Calculated properties

Task: estimate the r²SCAN+rVV10 result for Ge2TiCl8 (C2/m, no. 12).
Answer: formation enthalpy -1.34 eV/atom

Task: estimate the PET-MAD-S 1.6 (machine-learned potential) result for InGaBP3 (Cm, no. 8).
Answer: elastic Debye temperature θD 460.7 K

Task: estimate the GAM result for ordered Ca2PCl0.5Br0.5 (P2/m, no. 10).
Answer: formation enthalpy -1.30 eV/atom

Q: What does PET-OMAD-S (machine-learned potential) give for SiGe5 (P63mc, no. 186)?
A: The formation enthalpy is 0.01 eV/atom.

Q: What does rigid-ion Morse (force field) give for ordered Sn0.75Si0.25O2 (Immm, no. 71)?
A: The VRH shear modulus G is 114.6 GPa, the aggregate Young's modulus Y (VRH) is 294.0 GPa, the ν (Hill average) is 0.283, the polycrystalline longitudinal sound velocity is 7.688 km/s, the polycrystalline transverse sound velocity is 4.227 km/s and the elastic Debye temperature θD is 629.7 K.

Task: estimate the SevenNet-l3i5 (machine-learned potential) result for MnFe7 (Fm-3m, no. 225).
Answer: compression modulus 113 GPa

Task: estimate the r2SCAN result for Hf2PdCu3 (P4mm, no. 99).
Answer: crystal density 11.75 g/cm^3, mean distance to the closest neighbouring atom 2.692 Å, a 3.337 Å, unit cell dimension c 8.303 Å and average distance from the Cu site to its 10 nearest neighbors 2.731 Å

Task: estimate the r2SCAN result for Nb2Ni3RhAl6 (I4mm, no. 107) (pressure: 20 GPa).
Answer: theoretical energy gap 0.00 eV

Task: estimate the SevenNet-0 (machine-learned potential) result for PdPt2Bi2 (R-3m, no. 166) (+2% biaxial strain parallel to (0001), zero out-of-plane strain).
Answer: frequency of the lowest Γ-point optical mode (negative values denote imaginary frequencies) 56.10 1/cm

Q: What does PBEsol give for BeZnTe2 (Pmn21, no. 31) (-1.2% uniaxial deformation along [001])?
A: The static dielectric constant κ is 10.0.

Task: estimate the HSE06 result for Pb3MgSe2Te2 (R3m, no. 160) (keeping the Pb3CdSe2Te2 lattice).
Answer: mean distance to the closest neighbouring atom 3.047 Å and average distance from the Mg site to its 6 nearest neighbors 2.961 Å

Task: estimate the PBEsol result for GdYO2F2 (C2/m, no. 12).
Answer: volume per atom 13.2 A^3/atom

Task: estimate the r²SCAN+rVV10 result for TiNbAl2 (P4/mmm, no. 123).
Answer: volume per atom 16.2 A^3/atom

Q: What does GLLB-SC give for ordered Mg0.5Hg0.5S (Pmc21, no. 26)?
A: The theoretical direct gap Eg,dir is 2.539 eV.

Q: What does r2SCAN give for ordered Ca2ZnSb0.5As0.5Bi (Cm, no. 8) (remark: without LO-TO splitting)?
A: The ω_max(Γ) is 248 1/cm.

Q: What does PBEsol give for NaAcSeTe (R3m, no. 160)?
A: The static dielectric constant κ is 14.3.

Q: What does r2SCAN give for RuWCN (I41md, no. 109)?
A: The formation enthalpy is 0.32 eV/atom.

Experiment gives TiO2 (Pbcn) a band gap of 3.18 eV (powder, nanostructure, valence-loss EELS and UV-VIS diffuse reflectance).
Q: What does HSE06 give for TiO2-II (applied [001]–[100] shear of +3.6%)?
A: The theoretical energy gap is 4.17 eV.

Task: estimate the r2SCAN result for ordered GeS0.5Se0.5 (R-3m, no. 166).
Answer: crystal density 5.107 g/cm^3, mean distance to the closest neighbouring atom 2.734 Å, a 3.893 Å, unit cell dimension c 19.05 Å and average distance from the Ge site to its 6 nearest neighbors 2.752 Å

Task: estimate the N12-SX result for KLiCdTe2 (I-4m2) (on the lattice of KLiMgTe2).
Answer: theoretical energy gap 2.27 eV

Q: What does DD-PBE0 give for GaNbO4 (C2/m) (+1.5% biaxial strain in the (001) plane, other dimensions held)?
A: The theoretical direct gap Eg,dir is 5.931 eV.

Task: estimate the DD-PBE0 result for SnWMoS6 (Cm, no. 8) (under uniaxial strain of +2% in the [010] direction, other dimensions fixed).
Answer: theoretical direct gap Eg,dir 0.776 eV

Q: What does vdW-DF2 give for MnHfO3 (R-3, no. 148)?
A: The magnetic moment is 0.00 Bohr magnetons per atom.

Q: What does PBEsol give for MgPb3SeSTe2 (Pm, no. 6)?
A: The formation enthalpy is -0.50 eV/atom.